Calculated properties

* Mo2P4TaW (space group No. 38), neutral vacant molybdenum site (site 2 of 2), 24-atom simulation cell: DFT-r2SCAN electronic DOS in a window of about ±0.4 eV centered on the Fermi energy 0.332 states/eV per atom
* CdMgO3Zn (space group No. 8), neutral vacant magnesium site, +1% biaxial (11-20) strain, 24-atom supercell, elemental reference states: DFT-PBEsol E_f 7.5 eV
* AlAsPTl (space group No. 25), tin on the phosphorus site, 1 of 8 replaced: DFT-PBEsol theoretical occupied-unoccupied gap 0.000 eV
* CoMoSi (space group No. 216), (110) face, 5.9 Å slab: SevenNet-0 (machine-learned potential) surface energy γ 1.6 J m⁻²
* KRbAu2 (space group Fm-3m): DFT-r2SCAN lattice parameter a 8.036 Å
* HfSnSSe3 (space group P3m1), Br substituting for S, 1 in 4: r²SCAN+D3(BJ) lattice parameter a 3.770 Å, c-axis length 12.41 Å, ⟨d⟩ from the doped site to its 3 NNs 2.883 Å, relative variation of the volume per atom 2.549 %
* GeMn3 (space group No. 221): revPBE electronic DOS in a window of about ±0.2 eV centered on the Fermi energy 1.065 states/eV per atom, avg. Fermi velocity v_F 1.964 10⁵ m/s, spin polarization near the Fermi level 58.42 %, maximum spin magnetic moment on a single atom 1.704 μ_B; vs observed: GeMn3 (P63/mmc): ordered moment 2.5 μB (for Mn, roughly, at 100 K, by neutron diffraction, on a powder)
* FMnO (space group No. 62), isolated sheet, 1L nanosheet: rev-vdW-DF2 cleavage energy E_cl 0.3 J m⁻²
* BiSbTe3, neutral bismuth-on-antimony antisite defect in a sheet, 20-atom simulation cell: HSE06@PBE IP 5.4 eV
* HfSSnTe3 (space group No. 6): PBE+D3(BJ) average layer spacing d_avg 6.427 Å
* ordered Ge1.5Si1.5N4 (space group No. 174), oxygen on the nitrogen site (next to 3 Ge), doped with 6.25% oxygen: DFT-PBE (remark: doubtful) total magnetic moment per cell 0.331 μ_B, maximum spin magnetic moment on a single atom 0.035 μ_B
* Li3AgMg2C4O12 (space group P1): DFT-PBEsol E_f -1.9 eV per atom